First-principles data

Ni2CuZn3 (P4/mmm), +2% biaxial strain in the (110) plane, other dimensions held | RPBE | density of states within about 0.2 eV of the Fermi level: 0.437 states/eV per atom | energy relative to the unstrained cell: 8.969 meV/atom | mean in-plane stress, positive in tension: 5.497 GPa
ZnGeCSe (I212121, #24), under biaxial strain of +3% in the (100) plane | GGA-PBEsol | volume: 17.0 Å³/atom
yttrium lanthanum cobalt silicide YLaCo2Si2 (P4mm, #99), under 4 GPa | GGA-PBE | density of states within about 0.2 eV of the Fermi level: 0.753 states/eV per atom
intermetallic CoNiCuAl (P4mm, #99), constrained to the IrNiCuAl lattice | LAK | density of states within about 0.2 eV of the Fermi level: 0.681 states/eV per atom | spin polarisation near the Fermi level: -49.87 % | largest spin moment on one atom: 2.024 μB
rock-salt ZrN | MACE-MPA-0 (machine-learned potential) | shear modulus (Hill average): 127.1 GPa | Young's modulus (Hill average): 326.0 GPa | elastic constant C11: 482.8 GPa | elastic constant C12: 133.6 GPa | elastic constant C44: 102.5 GPa; vs experiment: shear modulus = 160 GPa, Young's modulus = 510 GPa (fcc), C11 = 471 GPa (295 K, neutron scattering), C12 = 88 GPa (295 K, neutron scattering), C44 = 138 GPa (295 K, neutron scattering)
gold copper chloride AuCuCl2 (P4/mmm, #123), constrained to the AgCuCl2 lattice | GGA-PBEsol | theoretical band gap: 0.00 eV
CuAlPt2F12 (P-1) | HSE | theoretical band gap: 1.54 eV
Na2SiO3 (Cmc21, #36) | GGA-PBEsol | mean electron mass: 0.46 m_e
intermetallic Ru2Ir5Co5 (P3m1, #156) | r²SCAN (remark: doubtful) | volume: 12.9 Å³/atom
intermetallic Li2InSn (Fm-3m, #225), under 8 GPa | GGA-PBEsol | density of states within about 0.2 eV of the Fermi level: 0.240 states/eV per atom
zinc-blende GaAs (F-43m), +4.5% shear strain between [110] and [001] | optB88-vdW (remark: without LO-TO splitting) | top optical phonon: 262 cm-1; vs experiment: unstrained GaAs (F-43m): highest zone-centre phonon = 269 cm⁻¹ (far-infrared ellipsometry)
ordered W0.25Mo0.75O3 (Pm, #6) | optB88-vdW | theoretical band gap: 1.44 eV
ordered Zr0.5Ti0.5S2 (P-3m1, #164) | r2SCAN+rVV10 (remark: doubtful: it includes the strain energy of another functional's geometry) | energy of formation: -1.69 eV/atom
iron ruthenium phosphide FeRuP (Amm2, #38) | MACE-MPA-0 (machine-learned potential) | energy of formation: -0.42 eV/atom
PbHgSTe (R3m) | GGA-PBE (remark: doubtful: the gap is so narrow that the bands may be crossed or inverted) | theoretical smallest direct gap: 0.362 eV
Fe2PtPdNi4 (Amm2) | EAM (force field) | bulk modulus: 168 GPa